First-principles data

- SnIn₂CuO₆ (P6̄m2), 10 GPa: PET-OMat-S (machine-learned potential) cell volume per atom 12.2 Å3/atom
- Pd₃NiGe₄ (Pm): MACE-MPA-0 (machine-learned potential) cell volume per atom 15.8 Å3/atom
- NiO (R3̄m), (112̄0) plane strained biaxially by +3%: rigid-ion Morse (force field) cell volume per atom 9.6 Å3/atom; vs measured: unstrained NiO (Fm-3m): volume 9.11 Å³/atom (diffraction)
- rutile SnO2 (P42/mnm): LDA cell volume per atom 12.2 Å3/atom; vs measured: volume 11.92 Å³/atom (diffraction)
- Zn₇S₄Se₃ (R3m): PBEsol cell volume per atom 20.6 Å3/atom
- ReCl₆ (R3̄), [0001] axis strained uniaxially by -3%: rev-vdW-DF2 cell volume per atom 23.2 Å3/atom
- Sb₂WO₆ (Aea2): MACE-MPA-0 (machine-learned potential) (remark: doubtful: it relaxed to a cell whose proportions differ from the given one's by over 8%) cell volume per atom 14.9 Å3/atom; vs measured: Sb2WO6 (P-1): volume 14.04 Å³/atom (295 K, diffraction)
- MnMo (Cmmm): LDA cell volume per atom 12.8 Å3/atom
- ScGe₂SbSe₅ (P3m1): rev-vdW-DF2 cell volume per atom 24.1 Å3/atom
- Zn2SnGeO6 (R3): r2SCAN cell volume per atom 10.4 Å3/atom
- ordered Sn₀.₂Si₀.₈C (P3m1), [11̄00] axis strained uniaxially by -3%: PET-MAD-S 1.6 (machine-learned potential) cell volume per atom 11.3 Å3/atom
- ordered Zr₀.₅Ti₀.₅As (P6̄m2), ordered P6̄m2 structure with 27% unlike-atom pairs: PBEsol cell volume per atom 18.3 Å3/atom